DFT results

formula	symmetry	method	remark	result	measured
BaMgTe2O7	Ama2, #40	DFT (r2SCAN)	-	highest phonon frequency 813 cm-1; highest longitudinal phonon frequency at gamma 813 cm-1; mean phonon frequency 358 cm-1; Debye temperature of the mean phonon frequency 686 K; widest phonon gap 0 cm-1; zero point energy 66.5 meV/atom	-
InIrF6	C2/m	r2SCAN+rVV10	-	highest phonon frequency 690 cm-1; highest longitudinal phonon frequency at gamma 679 cm-1; mean phonon frequency 291 cm-1; Debye temperature of the mean phonon frequency 559 K; widest phonon gap 44 cm-1; zero point energy 54.2 meV/atom	-
V2Cu3Sb4	P6_3/mmc, #194	DFT (r2SCAN)	-	highest phonon frequency 307 cm-1; mean phonon frequency 145 cm-1; Debye temperature of the mean phonon frequency 278 K; widest phonon gap 0 cm-1; zero point energy 27.0 meV/atom; isochoric specific heat at 298 K 0.274 J/(g K)	-
half-Heusler HfRhSb	-	DFT (r2SCAN)	-	highest phonon frequency 236 cm-1; highest longitudinal phonon frequency at gamma 236 cm-1; mean phonon frequency 152 cm-1; Debye temperature of the mean phonon frequency 292 K; widest phonon gap 0 cm-1; zero point energy 28.3 meV/atom	-
Na2UO2(BO3)	Cmcm, #63	r2SCAN+U	-	highest phonon frequency 1428 cm-1; highest longitudinal phonon frequency at gamma 1428 cm-1; mean phonon frequency 388 cm-1; Debye temperature of the mean phonon frequency 744 K; widest phonon gap 213 cm-1; zero point energy 72.1 meV/atom	-
AgCuVO4	I-4, #82	DFT (r2SCAN)	-	highest phonon frequency 823 cm-1; highest longitudinal phonon frequency at gamma 809 cm-1; mean phonon frequency 330 cm-1; Debye temperature of the mean phonon frequency 633 K; widest phonon gap 249 cm-1; zero point energy 61.4 meV/atom	AgCuVO4 (orthorhombic, Pnma): Debye temperature 342 K (powder, calorimetric, relaxation calorimetry)
CaMg2MnSe4	I4/mmm, #139	DFT (r2SCAN)	-	highest phonon frequency 287 cm-1; highest longitudinal phonon frequency at gamma 287 cm-1; mean phonon frequency 147 cm-1; Debye temperature of the mean phonon frequency 282 K; widest phonon gap 0 cm-1; zero point energy 27.4 meV/atom	-
ScAl(BO3)2	R-3	DFT (r2SCAN)	-	highest phonon frequency 1415 cm-1; highest longitudinal phonon frequency at gamma 1415 cm-1; mean phonon frequency 575 cm-1; Debye temperature of the mean phonon frequency 1104 K; widest phonon gap 282 cm-1; zero point energy 107.0 meV/atom	-
Zn2InSbO6	R3	DFT (r2SCAN)	-	highest phonon frequency 708 cm-1; highest longitudinal phonon frequency at gamma 706 cm-1; mean phonon frequency 344 cm-1; Debye temperature of the mean phonon frequency 659 K; widest phonon gap 24 cm-1; zero point energy 63.9 meV/atom	-
copper indium diselenide	P-4m2, #115	r2SCAN+rVV10	may be too low, without LO-TO splitting	highest phonon frequency 236 cm-1	-
Rh2(SeO3)3	P6_3/m, #176	DFT (r2SCAN)	-	highest phonon frequency 879 cm-1; highest longitudinal phonon frequency at gamma 879 cm-1; mean phonon frequency 380 cm-1; Debye temperature of the mean phonon frequency 730 K; widest phonon gap 151 cm-1; zero point energy 70.8 meV/atom	-
V3B2	P4/mbm, #127	DFT (r2SCAN)	-	highest phonon frequency 770 cm-1; mean phonon frequency 421 cm-1; Debye temperature of the mean phonon frequency 807 K; widest phonon gap 152 cm-1; zero point energy 78.3 meV/atom; isochoric specific heat at 298 K 0.508 J/(g K)	-
G-phase Mg6Ni16Si7	-	DFT (r2SCAN)	-	highest phonon frequency 435 cm-1; mean phonon frequency 238 cm-1; Debye temperature of the mean phonon frequency 457 K; widest phonon gap 32 cm-1; zero point energy 44.3 meV/atom; isochoric specific heat at 298 K 0.501 J/(g K)	-
Ba3GeS5	Pnma, #62	r2SCAN+rVV10	-	highest phonon frequency 446 cm-1; highest longitudinal phonon frequency at gamma 446 cm-1; mean phonon frequency 169 cm-1; Debye temperature of the mean phonon frequency 323 K; widest phonon gap 144 cm-1; zero point energy 31.4 meV/atom	-
Ca3IrN3	Cmcm, #63	DFT (r2SCAN)	-	highest phonon frequency 764 cm-1; mean phonon frequency 295 cm-1; Debye temperature of the mean phonon frequency 566 K; widest phonon gap 139 cm-1; zero point energy 54.9 meV/atom; isochoric specific heat at 298 K 0.407 J/(g K)	-
KBiP2S6	P2_1, #4	DFT (r2SCAN)	-	highest phonon frequency 678 cm-1; highest longitudinal phonon frequency at gamma 678 cm-1; mean phonon frequency 236 cm-1; Debye temperature of the mean phonon frequency 453 K; widest phonon gap 76 cm-1; zero point energy 43.9 meV/atom	-